Calculated properties

Calculations on L12 Pd₃Sc in Pm3̄m, #221 with DFT (PBEsol) yield a volume per atom of 15.3 Å³ per atom. When it is measured, the volume is 15.63 Å³/atom (diffraction).
With r2SCAN meta-GGA, we obtain for MoO₁₂W₃ in I4mm, #107 (-1.6% uniaxial strain along [110]) a volume per atom of 14.0 Å³ per atom.